HSE06@PBE predicts that RbHgF3 (Pm-3m) has a calculated smallest direct gap of 4.956 eV.
revPBE+D3(BJ) predicts that GeSiO4 (I41md) (-0.5% uniaxial strain along [110]) has a calculated smallest direct gap of 2.954 eV.
DFT-PBE predicts that Be2TeSe (P-4m2) has a calculated smallest direct gap of 1.889 eV.
HSE06@PBE predicts that hafnium zirconate (HfZrO4) (Cmmm, orthorhombic) (uniaxial [100] strain of +1%) has a calculated smallest direct gap of 5.587 eV.
DFT-r2SCAN predicts that HfWO5 (Pmn21, orthorhombic) has a calculated smallest direct gap of 1.254 eV.
DFT-HSE06 predicts that Sn5Si3 (Cm, monoclinic) has a calculated smallest direct gap of 0.171 eV.
r2SCAN+D3(BJ) gives antimony(III) sulfide (Sb2S3) (R-3m, rhombohedral) ((0001) plane strained biaxially by -1.5%) a calculated smallest direct gap of 0.430 eV. In experiments on unstrained Sb2S3 (Pnma), the smallest direct gap is 1.72 eV (single crystal, direct, optical absorption).
HSE06@PBE predicts that a two-dimensional structure of ZrTe2O8 has a calculated smallest direct gap of 4.762 eV.
DFT-PBEsol gives Ga2AlN3 (Imm2, orthorhombic) a calculated smallest direct gap of 2.413 eV. Measurements on Ga2AlN3 (alloy, P63mc) find a band gap of 4.09 eV (film, photoluminescence peak).
DFT-PBE gives LuSc3Ga2Al2O12 (R3, rhombohedral) (uniaxial [0001] strain of +1.2%) a calculated smallest direct gap of 4.311 eV.
HSE06@PBE gives magnesium aluminum oxide spinel (Fd-3m, cubic) a calculated smallest direct gap of 7.077 eV.
DFT-PBE gives thortveitite-type magnesium diarsenate (uniaxial [100] strain of +2%) a calculated smallest direct gap of 3.031 eV.